DFT results

According to DFT (PBEsol), K2BiSbO4 (C2) has a calculated smallest direct gap of 1.651 eV. According to DFT (PBEsol), Na3AuS2 (R32) has a cell volume per atom of 29.4 Å³/atom. Experiment gives Na3AuS2 (R-3c) a volume of 23.31 Å³/atom (diffraction). At the GFN1-xTB (tight binding) level, MoPd7 (I4/mmm) ((100)-plane biaxial strain: -0.75%) shows a cell volume per atom of 16.0 Å³/atom. At the r2SCAN meta-GGA level, HfSn3O8 (P2) (at 12 GPa) shows a first-shell Sn bond distance (max.) of 2.093 Å and a volume change of -5.436 %. At the DFT (PBEsol) level, scandium(III) telluride (Sc2Te3) (Fddd) ((100)-plane biaxial strain: +0.5%) shows a cell volume per atom of 28.8 Å³/atom. As measured, unstrained Sc2Te3 (Fddd) has a volume of 29.41 Å³/atom (298 K, diffraction). At the SCAN level, Nb4RuAlC2 (P-6m2) shows a calculated bandgap energy of 0.00 eV. According to HSE06@PBE, In3AlAs4 (Cm) (P1 order with 46% unlike pairs) has a calculated bandgap energy of 0.82 eV. At the r2SCAN meta-GGA level, Pb2MgSbBi (Cmc21) shows a calculated bandgap energy of 0.17 eV. According to HSE06 hybrid DFT, Rb2SnH5F (I4mm) has a calculated bandgap energy of 2.96 eV. According to DFT-LDA, Zr3IrCoNiAl3 (P-62c) has a calculated bandgap energy of 0.00 eV. According to r2SCAN meta-GGA, Hf3RuRh2 (P4/mmm) (at 12 GPa) has a cell volume per atom of 16.1 Å³/atom. At the sX-LDA level, hexagonal diamond silicon (P63/mmc) (shear strain of +0.75% between the [11-20] and [0001] directions) shows a calculated smallest direct gap of 1.274 eV and a directionally averaged hole effective mass (harmonic mean) of 0.252 mₑ. In the lab, unstrained Si (diamond, Fd-3m) shows a smallest direct gap of 3.4 eV (approximate). In the lab, unstrained Si (phase not stated) shows a hole mass of 0.16 m_e (lowest hole mass). According to HSE06 hybrid DFT, SnSb2Te4 (R-3m) (+1.5% uniaxial strain along [1-100]) has a calculated smallest direct gap of 0.452 eV. At the r2SCAN meta-GGA level, Sr3CaO (Pm-3m) shows a cell volume per atom of 33.8 Å³/atom. According to r2SCAN meta-GGA, Tl2NbO3F (I4mm) (ε_[100] = -1.5%, uniaxial) has a length of lattice vector c of 15.32 Å, a ρ of 8.004 g cm⁻³, an average nearest-neighbor distance ⟨d_NN⟩ of 2.212 Å, a first-shell Nb bond distance (max.) of 2.241 Å and a mean strain normal to the load axis of 0.536 %. At the DFT (PBEsol) level, Cu3In (Fm-3m) shows a DOS within ~0.2 eV of E_F of 0.268 states/eV per atom and an average v_F of 12.36 10⁵ m/s. According to r2SCAN meta-GGA, anti-Ruddlesden–Popper Ca4As2O (I4/mmm) has a cell volume per atom of 22.7 Å³/atom. At the PET-OMat-S (machine-learned potential) level, ZrNb3Co (R3m) shows a G_Hill of 39.51 GPa, a modulus of elasticity (Hill average) of 108.9 GPa, a stiffness matrix element C11 of 199.3 GPa, a stiffness matrix element C12 of 124.5 GPa, a stiffness matrix element C13 of 123.3 GPa and a stiffness matrix element C33 of 198.9 GPa. According to r2SCAN+D3(BJ), ordered TaReS3Te0.5Se0.5 (Cm) has a cell volume per atom of 20.0 Å³/atom. At the OFR2 level, hexagonal Ni3Sn (at 8 GPa) shows a calculated bandgap energy of 0.00 eV. As measured, Ni3Sn (P63/mmc) at ambient pressure has a band gap of 0 eV (a metal, no gap). According to WC, barium cuprate (BaCuO2) (Cmmm) (ε_[010] = +0.8%, uniaxial) has a cell volume per atom of 15.1 Å³/atom. At the r2SCAN meta-GGA level, silver oxide (Ag2O) (P42/mnm) shows a ρ of 8.128 g cm⁻³, an average nearest-neighbor distance ⟨d_NN⟩ of 2.185 Å, a length of lattice vector a of 5.575 Å, a length of lattice vector c of 3.047 Å and a mean Ag-site bond distance (CN = 3) of 2.279 Å. When Ag2O (Pn-3m) is measured, the density is 7.1 g/cm³ (293 to 298 K). At the SCAN level, Ba2AuSe2Br (R-3m) (remark: doubtful) shows a directionally averaged hole effective mass (harmonic mean) of 1.902 mₑ. According to r2SCAN meta-GGA, K3BiAs6Se12 (P-3) (ε_[1-100] = +1%, uniaxial) has an average electron effective mass of 0.36 mₑ. At the HSEsol level, Ni5In3 (Cmmm) ((010)-plane biaxial strain: +0.8%) (remark: doubtful: the k-mesh, or the interpolation on it, may be too coarse) shows a DOS within ~0.2 eV of E_F of 0.407 states/eV per atom. According to r2SCAN meta-GGA, Mn4CoNi15 (P4/mmm) has a magnetic moment of 1.32 μB per atom. At the DFT (PBEsol) level, SiO2 (P6322) (-0.8% uniaxial strain along [11-20]) shows a calculated bandgap energy of 5.52 eV. In the lab, unstrained SiO2 (quartz, P3121) shows a band gap of 9.0 eV (approximate). At the r2SCAN+rVV10 level, Mo3Se2S2Te2 (Cm) (at 4.5 GPa) shows a cell volume per atom of 19.7 Å³/atom. According to PET-OMat-S (machine-learned potential), AlIrNiGa (F-43m) has a stiffness matrix element C11 of 170.0 GPa, a stiffness matrix element C12 of 187.7 GPa and a stiffness matrix element C44 of 85.81 GPa. At the r2SCAN meta-GGA level, Ta4Ru2NiAl9 (P4mm) ((001)-plane biaxial strain: -3%) shows a length of lattice vector a of 3.785 Å, a length of lattice vector c of 16.57 Å, a ρ of 8.586 g cm⁻³, an average nearest-neighbor distance ⟨d_NN⟩ of 2.653 Å, a shortest Ta nearest-neighbour distance of 2.676 Å and a first-shell Ta bond distance (max.) of 2.924 Å. According to HSE12, Rb2KCu3Sb2 (R-3m) has a calculated bandgap energy of 2.08 eV. At the r2SCAN meta-GGA level, Sn2Ge2Si3 (R3m) ((0001)-plane biaxial strain: -1.6%) shows a strain-induced change in total energy of 6.877 meV atom⁻¹ and an average in-plane stress (tensile positive) of -2.739 GPa.